First-principles data

crystal, space group, case, method, remark, result, experiment
cubic perovskite SrTiO3, -, +4.5% equibiaxial strain in (001), rigid-ion Morse (force field), -, lowest Γ-point phonon frequency excluding acoustic modes (imaginary reported as negative) 144.3 cm⁻¹, -
Ba2OI2, "Cmmm, no. 65", -1% strain applied along the [010] axis, DFT (PBE), -, strain energy E_s 0.291 meV/atom; longitudinal stress in uniaxial tension (+) or compression (−) -0.228 GPa, -
NiTi2 intermetallic, "Fm-3m, no. 225", -, DFT (PBEsol), -, enthalpy of formation 0.07 eV per atom, NiTi2 (Fd-3m): formation enthalpy -20 kcal/mol (298 K)
CaPbTi2O6, P4mm, +0.75% uniaxial strain along [110], DFT (PBE), -, avg. transverse strain ε_T -0.422 %, -
GaGeN2, "P6_3/mmc, no. 194", -, PET-OMat-S (machine-learned potential), -, elastic modulus C44 50.78 GPa, -
SrHfZn2, P4/mmm, +2% uniaxial strain along [001], DFT-LDA, -, density of electronic states g(E) within roughly 0.2 eV on either side of the Fermi level 0.620 states/eV per atom, -
CoCuAl4O8 (cobalt copper aluminum oxide), "F-43m, no. 216", -, DFT (PBEsol), -, magnetization M 0.29 μ_B/atom, -
ferroelectric LiNbO3, -, +1.5% equibiaxial strain in (0001), DFT-LDA, without LO-TO splitting, highest-frequency Γ mode without LO–TO splitting 885 cm⁻¹, "unstrained LiNbO3 (R-3): highest zone-centre phonon 738 cm⁻¹ (powder, Raman scattering)"
PtCu, C2, -, MEAM (force field), -, mean atomic volume 13.6 A^3/atom, -
In2Al2AsSb3, "Pmm2, no. 25", -, DFT (PBE), -, lowest Γ-point phonon frequency excluding acoustic modes (imaginary reported as negative) 41.23 cm⁻¹, -
Sn, "R-3, no. 148", -, revTPSS, doubtful: it includes the strain energy of another functional's geometry, total energy with respect to the diamond structure 15.97 meV/atom, -
MgSc2S4 thiospinel, -, +3% equibiaxial strain in (001), DFT (PBE), -, calculated minimum direct band gap 1.510 eV, "unstrained MgSc2S4 (Fd-3m): band gap 3.0 eV (powder, 300 K, optical)"